Calculated properties

NiSe2 (Pa-3), on the lattice of NiP2 by r2SCAN+rVV10 -> computed band gap 0.00 eV
BN (P-6m2), -2% biaxial strain in the (0001) plane by GW (G0W0 from PBE) -> computed band gap 6.12 eV [measured: unstrained BN (P-6m2): optical gap 6.04 eV (deep-UV cryogenic micro-photoluminescence of the exciton)]
Ga2BP3 (P3m1) by PBEsol -> computed band gap 0.76 eV
γ-LiBO₂, biaxial ε∥ = +1.5%, (001) plane by HSE06@PBE -> computed band gap 9.27 eV [measured: unstrained LiBO2 (P21/c): optical gap 7.56 eV (vacuum-UV transmission cutoff)]